DFT results

WC predicts that Sr3Al3Ge2TaO14 (P321, trigonal) (at the lattice parameters of Sr3Ga3Ge2TaO14) has a calculated band gap of 3.94 eV.

HSE06 predicts that Cd3Be2Te5 (Imm2) has a calculated band gap of 2.20 eV.

PBEsol predicts that Ni2AlIn (Pmma) (+2.4% shear strain between [010] and [100]) has a calculated band gap of 0.00 eV.

LDA predicts that Ba2SrTi3O9 (Amm2, orthorhombic) (-4.5% biaxial strain in (010), no Poisson relaxation) has a calculated band gap of 1.73 eV.

HSE06 gives AsO2 (I41/amd) a calculated band gap of 0.00 eV.

HSE06 predicts that Au4B4TeSSe6 (P1, triclinic) has a calculated band gap of 1.37 eV.

HSE06 predicts that Ba2HfSe4 (P21/m, monoclinic) has a calculated band gap of 3.00 eV.

WC gives YFe2Sn2 (I4/mmm, tetragonal) (at the lattice parameters of YPd2Sn2) a calculated band gap of 0.00 eV.

MS-B86bl predicts that Ti4CrMoPt2 (P4/mmm) (on the lattice of Ti4CrMoCo2) has a calculated band gap of 0.00 eV.

HSE06 gives MgCd2HgSe4 (P3m1, trigonal) a calculated band gap of 1.25 eV.

HSE06 gives MgAg4As2 (R-3m, rhombohedral) a calculated band gap of 0.00 eV.

PBE0-1/3 gives Cd3S2Te (Cm, monoclinic) (+3% (001) biaxial strain) a calculated band gap of 2.59 eV.

Experiment gives Ru (P63/mmc) a band gap of 0 eV (hexagonal, a metal, no gap). sX-LDA predicts that hexagonal close-packed Ru has a calculated band gap of 0.00 eV.

PBEsol+DMFT gives Mg2MnSe3 (Imm2, orthorhombic) (at a pressure of 2 GPa) a calculated band gap of 2.65 eV.

As measured, KO3I (P1) has an optical gap of 4.02 eV (single crystal, 298 K, optical absorption edge). r2SCAN+D3(BJ) gives rhombohedral KO3I a calculated band gap of 2.86 eV.

Experiment gives CaCd2P2 (P-3m1) a band gap of 1.58 eV (powder, photoluminescence). HSE06@PBE predicts that CaCd2P2 (P-3m1) has a calculated band gap of 1.66 eV.